Simulation summary

Calculations on CoIr (R-3m) (-0.8% uniaxial strain along [11-20]) with AM05 (remark: not the ground state) yield a cell volume per atom of 12.3 Å^3/atom.
With r²SCAN, we obtain for pyrite-type RuS2 (-0.75% biaxial strain in the (001) plane) a cell volume per atom of 14.7 Å^3/atom. In experiments on unstrained RuS2 (Pa-3), the volume is 14.72 Å³/atom (diffraction).
With SCAN, we obtain for TlAlPAs (R3m) a cell volume per atom of 24.7 Å^3/atom.
With PET-OMat-S+D3(BJ) (machine-learned potential), we obtain for wurtzite ZnS (P63mc) a cell volume per atom of 19.5 Å^3/atom. As measured, it has a volume of 19.81 Å³/atom (diffraction).
Calculations on Zn5CdS5Se (P3m1) (-0.8% biaxial strain in the (10-10) plane) with PBE yield a cell volume per atom of 21.5 Å^3/atom.
Calculations on NbTa5C6 (Pmmm) with PBE yield a cell volume per atom of 11.2 Å^3/atom.
With EAM (force field), we obtain for hcp Zr (+3% biaxial strain in the (10-10) plane) a cell volume per atom of 23.9 Å^3/atom. Experimentally, unstrained Zr (P63/mmc) has a volume of 23.28 Å³/atom (diffraction).
Calculations on TiMgO3 (C2/c) with MACE-MPA-0 (machine-learned potential) yield a cell volume per atom of 12.9 Å^3/atom. As measured, TiMgO3 (R-3) has a volume of 10.25 Å³/atom (diffraction).
Calculations on Cr2YRbO6 (P4/mmm) with PBE yield a cell volume per atom of 11.3 Å^3/atom.
Calculations on VTa3O10 (Pm) with PBE yield a cell volume per atom of 13.7 Å^3/atom.
Calculations on In3Au (I4/mmm) with PBEsol yield a cell volume per atom of 22.3 Å^3/atom.
With revPBE, we obtain for Cr6BSnSi (P-6) a cell volume per atom of 12.5 Å^3/atom.
Calculations on CuAl3 (P4/mmm) with EAM (force field) yield a cell volume per atom of 15.5 Å^3/atom.
With PBEsol, we obtain for TiAu4S4 (I-42m) a cell volume per atom of 20.9 Å^3/atom.
With PBEsol, we obtain for ZrSiGe2 (P3m1) a cell volume per atom of 24.2 Å^3/atom.
Calculations on rock-salt InN (Fm-3m) (-0.8% uniaxial strain along [001]) with MACE-MPA-0 (machine-learned potential) yield a cell volume per atom of 12.9 Å^3/atom. In experiments on unstrained InN (P63mc), the volume is 15.39 Å³/atom (diffraction).